compound, symmetry, observed, functional, result
Cs1 F2 H4 Na5, "Cmmm, #65", -, SevenNet-l3i5 (machine-learned potential), formation energy -0.90 eV per atom
monoclinic hafnium oxide, "P2₁/c, #14", "smallest direct gap 5.61 eV (monoclinic, powder, 300 K, diffuse reflectance)", HISS+SOC, calculated smallest direct gap 6.598 eV